{"formula": "h-BN", "sg": "P6_3/mmc", "case": "-3.6% uniaxial strain along [1-100], other dimensions held", "xc": "HSE06@PBE", "calculated minimum direct band gap [eV]": 4.993, "measured": "BN (hexagonal (layered), P63/mmc): smallest direct gap 6.42 eV (film, 300 K, photocurrent excitation spectroscopy)"}
{"formula": "YSO", "sg": "Cm", "xc": "B1WC", "calculated minimum direct band gap [eV]": 3.606}
{"formula": "Te2I", "sg": "C2/m", "xc": "HSEsol", "calculated minimum direct band gap [eV]": 1.037}
{"formula": "Na2HgSnCl6", "sg": "R3", "xc": "HSE06", "calculated minimum direct band gap [eV]": 2.869}
{"formula": "C2H6O6", "sg": "P2_1/c", "xc": "LDA", "calculated minimum direct band gap [eV]": 3.666}
{"formula": "Cd2ZnS2Te", "sg": "P3m1", "case": "+1.5% uniaxial strain along [1-100]", "xc": "HSE12s", "calculated minimum direct band gap [eV]": 0.536}
{"formula": "Al6P3AsSb2", "sg": "P3m1", "case": "on the lattice of Ga6P3AsSb2", "xc": "evGW@r²SCAN", "calculated minimum direct band gap [eV]": 1.707}
{"formula": "fluorite-type SiO2", "sg": "Fm-3m", "xc": "r2SCAN", "calculated minimum direct band gap [eV]": 2.675, "measured": "SiO2 (P42/mnm): optical gap 8.75 eV (single crystal, 290 K, optical absorption threshold)"}
{"formula": "Ag2ZnSiO4", "sg": "Pc", "case": "+1.6% biaxial strain in the (001) plane", "xc": "mBEEF", "calculated minimum direct band gap [eV]": 1.238}
{"formula": "Lu2TaN3O", "sg": "Immm", "xc": "HISS", "calculated minimum direct band gap [eV]": 1.771}
{"formula": "CuGa2PS2", "sg": "I-4m2", "case": "+3% uniaxial strain along [001]", "xc": "HSE06", "calculated minimum direct band gap [eV]": 1.630, "hole effective mass mh* harmonically averaged over directions [m_0]": 0.404}
{"formula": "C6H9NO4S", "sg": "P2_1/c", "case": "at 2 GPa", "xc": "GW (G₀W₀@PBE)", "calculated minimum direct band gap [eV]": 5.975}
{"formula": "LaScO2Se", "sg": "Cmcm", "xc": "HSEsol", "calculated minimum direct band gap [eV]": 3.152}
{"formula": "zinc-blende BeS", "sg": "F-43m", "case": "+1.5% biaxial strain in the (111) plane, other dimensions held", "xc": "HSE06", "calculated minimum direct band gap [eV]": 6.663, "hole effective mass mh* harmonically averaged over directions [m_0]": 0.466, "energy relative to the unstrained structure [meV/atom]": 4.870, "⟨σ∥⟩ (tension positive) [GPa]": 3.591}
{"formula": "CaSn2Te3", "sg": "P-3m1", "case": "+2% biaxial strain in the (0001) plane", "xc": "HSE06", "calculated minimum direct band gap [eV]": 0.950, "hole effective mass mh* harmonically averaged over directions [m_0]": 0.161, "energy relative to the unstrained structure [meV/atom]": 4.960, "⟨σ∥⟩ (tension positive) [GPa]": 1.236}
{"formula": "SnF2", "sg": "P4/nmm", "case": "on the lattice of PbF2", "xc": "GLLB-SC", "calculated minimum direct band gap [eV]": 5.352}
{"formula": "KCuF6", "sg": "R-3", "xc": "B1WC", "calculated minimum direct band gap [eV]": 2.493}
{"formula": "NaSbO3", "sg": "Cmcm", "case": "-2% uniaxial strain along [010]", "xc": "HSE06@PBE", "calculated minimum direct band gap [eV]": 2.674, "measured": "unstrained NaSbO3 (ilmenite, R-3): band gap 3.6 eV"}
{"formula": "Li3BiO4", "sg": "I-43m", "xc": "PBEsol", "calculated minimum direct band gap [eV]": 1.199}
{"formula": "Cs2Rb2Au2PAs", "sg": "Pm", "xc": "RS-DDH", "calculated minimum direct band gap [eV]": 1.657}
{"formula": "Ti2Si5C7", "sg": "R3m", "case": "-0.75% biaxial strain in the (0001) plane", "xc": "HSE06", "calculated minimum direct band gap [eV]": 1.865}
{"formula": "Bi2AsS2", "sg": "C2/m", "xc": "BLYP", "calculated minimum direct band gap [eV]": 0.387}
{"formula": "AlB2N3", "sg": "P-3m1", "xc": "optB88-vdW", "calculated minimum direct band gap [eV]": 0.803}
{"formula": "Sb4SSeTe4", "case": "2D sheet, +2% uniaxial strain along a shortest lattice vector", "xc": "PBEsol", "calculated minimum direct band gap [eV]": 0.756}
{"formula": "Cu3PSe4", "sg": "Pmn2_1", "case": "+3% uniaxial strain along [100]", "xc": "r2SCAN", "calculated minimum direct band gap [eV]": 0.326, "measured": "Cu3PSe4 (Pmn21): optical gap 1.4 eV (at room temperature, by diffuse reflectance, on a powder)"}
{"formula": "BaSi4O9", "sg": "C2", "case": "on the lattice of PbSi4O9", "xc": "r2SCAN", "calculated minimum direct band gap [eV]": 5.393}
{"formula": "MgCd2Zn2O5", "sg": "I-4m2", "case": "+1.6% biaxial strain in the (001) plane", "xc": "r²SCAN+rVV10", "calculated minimum direct band gap [eV]": 0.817}
{"formula": "tetragonal InTe", "sg": "I4/mcm", "case": "+2.4% uniaxial strain along [001]", "xc": "HSE06", "calculated minimum direct band gap [eV]": 0.467, "median optical transition energy [eV]": 3.409, "measured": "unstrained InTe (I4/mcm): band gap 0.22 eV (polycrystal, optical absorption)"}
{"formula": "WInO4", "sg": "P-3m1", "case": "-3% biaxial strain in the (10-10) plane", "xc": "optB88-vdW", "calculated minimum direct band gap [eV]": 3.784}
{"formula": "K4HgP2", "sg": "R-3m", "case": "+1% biaxial strain in the (11-20) plane", "xc": "HSE06@PBE", "calculated minimum direct band gap [eV]": 1.595}
{"formula": "CdHgZn2S3Se", "sg": "Cm", "xc": "RS-DDH", "calculated minimum direct band gap [eV]": 1.867}
{"formula": "Pb4SbBr5", "sg": "C2/m", "case": "on the lattice of Ba4SbBr5", "xc": "r2SCAN", "calculated minimum direct band gap [eV]": 0.717}